Simulation summary

When omeiite (OsAs<sub>2</sub>) (Pnnm, no. 58) is calculated with PET-MAD-S 1.6 (machine-learned potential), the shear modulus (Hill average) is 134.0 GPa, the Young's modulus (Hill average) is 315.1 GPa, the Poisson's ratio (Hill average) is 0.176, the longitudinal speed of sound in a polycrystal is 5.585 km/s, the transverse speed of sound in a polycrystal is 3.502 km/s and the elastic Debye temperature is 444.5 K.

We ran PET-MAD-S 1.6 (machine-learned potential) on TaNb2VO10 (Pm) (-2% uniaxial strain along [010]) and found that its volume is 13.4 Å³ per atom.

Measurements on SrO (Fm-3m) find a density of 4.99 g/cm³ (cubic, single crystal, 300 K) and a = 5.13 Å (NaCl type (B1)). We ran DFT-PBEsol on rock salt SrO (Fm-3m, no. 225) and found that its density is 5.085 g/cm³, its mean distance to the nearest neighbour is 2.567 Å, its lattice constant a is 5.134 Å and its mean distance from the O site to its 6 nearest neighbours is 2.567 Å.

We ran WC on Zr<sub>3</sub>Si<sub>3</sub>N<sub>8</sub> (Pm, no. 6) and found that its formation energy is -1.40 eV per atom.

When In2PAs (Pca21) is calculated with PBE+D3, the formation energy is -0.16 eV per atom.

Measurements on In (I4/mmm) find a bulk modulus of 41.1 GPa (fct). When body-centered tetragonal In is calculated with WC, the bulk modulus is 43 GPa.

When Pb<sub>4</sub>S<sub>3</sub>Se (R-3m, no. 166) (-0.8% uniaxial strain along [0001]) is calculated with DFT (LDA), the volume is 25.0 Å³ per atom.

We ran DFT-PBE on PtFe<sub>6</sub>Ge (P4/mmm, no. 123) (-2.4% uniaxial strain along [001], other dimensions held) and found that its mean distance to the nearest neighbour is 2.527 Å, its shortest distance from Fe to its first shell of neighbours is 2.507 Å and its longest distance from Fe to its first shell of neighbours is 2.662 Å.

We ran r2SCAN+SOC on SnSi<sub>11</sub> (P3m1, no. 156) and found that its volume is 21.2 Å³ per atom.

When a 2D sheet of GaInS<sub>2</sub> (on the lattice of InGaSe2) is calculated with DFT-PBE (remark: doubtful), the hole mass (harmonic mean over directions) is 1.925 m_e.

We ran RPBE on In2NAs (P-4m2) (at 4 GPa) and found that its volume is 21.7 Å³ per atom.

We ran DFT-PBEsol on GaLiCs<sub>2</sub>H<sub>4</sub>F<sub>2</sub> (C2/m, no. 12) (-2% uniaxial strain along [001]) (remark: doubtful) and found that its hole mass (harmonic mean over directions) is 0.831 m_e.

When Co4NiSi10 (I4/m) (-2.25% biaxial strain in the (001) plane, other dimensions held) is calculated with DFT-PBEsol, the density of states within about 0.4 eV of the Fermi level is 0.264 states/eV per atom and the mean in-plane stress, positive in tension is -10.49 GPa.

When 1T-SnSSe is calculated with LDA (VWN) (remark: doubtful: it includes the strain energy of another functional's geometry), the energy relative to the Cc structure is -107.4 meV/atom.

When YCl (Pm-3m) is calculated with DFT (LDA), the density of states within about 0.2 eV of the Fermi level is 0.435 states/eV per atom, the mean Fermi velocity is 7.281 10⁵ m/s and the energy relative to the R-3m structure is 345.9 meV/atom.

When zinc blende SiGe (+1% biaxial strain in the (001) plane, other dimensions held) is calculated with DFT-PBEsol, the mean distance to the nearest neighbour is 2.414 Å, the shortest distance from Ge to its first shell of neighbours is 2.414 Å and the longest distance from Ge to its first shell of neighbours is 2.414 Å.

When Ga<sub>5</sub>P<sub>3</sub>As<sub>2</sub> (R3m, no. 160) is calculated with DFT-PBE, the lattice constant a is 3.960 Å, the lattice constant c is 48.52 Å, the density is 4.472 g/cm³ and the mean distance to the nearest neighbour is 2.403 Å.

When double perovskite TaScBa<sub>2</sub>O<sub>6</sub> (Fm-3m, no. 225) is calculated with DFT-PBE, the volume is 14.4 Å³ per atom.

We ran DFT-PBEsol on LaYGa2O6 (R32) and found that its mean electron effective mass is 0.48 electron masses.

When B3N2P (Imm2) (-1.6% uniaxial strain along [100]) is calculated with mBJ (remark: doubtful), the hole mass (harmonic mean over directions) is 0.403 m_e.

When ScMg<sub>3</sub> (Pm-3m, no. 221) is calculated with CHGNet 0.3.0 (machine-learned potential), the bulk modulus is 47 GPa.

We ran DFT-r2SCAN on BiSnCa<sub>6</sub>N<sub>2</sub> (Fm-3m, no. 225) and found that its density of states within about 0.2 eV of the Fermi level is 0.440 states/eV per atom.

We ran DFT-PBE on Au<sub>3</sub>CsO<sub>2</sub> (P-3m1, no. 164) (-2.25% biaxial strain in the (10-10) plane) and found that its hole mass (harmonic mean over directions) is 0.581 m_e, its energy relative to the unstrained cell is 1.346 meV/atom and its mean in-plane stress, positive in tension is -0.269 GPa.

We ran DFT (LDA) on Zn2HfSnO6 (R3) (remark: doubtful) and found that its hole mass (harmonic mean over directions) is 4.044 m_e.

When SrCaHf2O6 (Fm-3m) is calculated with DFT-HSE06, the theoretical smallest direct gap is 5.341 eV.

We ran DFT-PBE on Pb<sub>8</sub>SeTe<sub>7</sub> (C2/m, no. 12) (+1.6% uniaxial strain along [010]) and found that its volume is 34.9 Å³ per atom.

When RuSrO<sub>3</sub> (Imma, no. 74) is calculated with DFT-PBE, the density of states within about 0.2 eV of the Fermi level is 0.389 states/eV per atom and the spin polarisation near the Fermi level is -52.47 %.

We ran PBEsol+SOC on a 2D sheet of MoNbSe<sub>2</sub>Te<sub>2</sub> (remark: doubtful: it includes the strain energy of another functional's geometry) and found that its formation energy is -0.50 eV per atom.

In the lab, ZnS (10-layer polytype, P63mc) at ambient pressure shows a volume of 19.76 Å³/atom (diffraction). When 10H-ZnS (at 1.5 GPa) is calculated with DFT-PBE, the volume is 19.8 Å³ per atom.

When Ga<sub>2</sub>InP<sub>3</sub> (Imm2, no. 44) (+2% biaxial strain in the (001) plane, other dimensions held) is calculated with GFN1-xTB (tight binding), the energy relative to the unstrained cell is 8.847 meV/atom and the mean in-plane stress, positive in tension is 2.896 GPa.

We ran DFT-PBE on a 2D sheet of MnPS<sub>3</sub> (remark: not the ground state) and found that its ionization potential is 5.32 eV.

When Sn<sub>2</sub>LaKO<sub>6</sub> (P4/mmm, no. 123) (+2% biaxial strain in the (001) plane) is calculated with DFT-PBEsol, the energy relative to the unstrained cell is 9.638 meV/atom and the mean in-plane stress, positive in tension is 5.823 GPa.